Computed values

formula & symmetry & method & result & measured \\
\hline
tetragonal ZrGeO4 & I41/a & r²SCAN, of the electrons alone, at long wavelengths & refractive index (RI) 2.129; birefringence δ 0.058 & - \\
Tl2Cr2O7 & C2/c & r²SCAN+rVV10 & average volume per atom 16 Å³ per atom & Tl2Cr2O7 (P-1): volume = 16.72 Å³/atom (diffraction) \\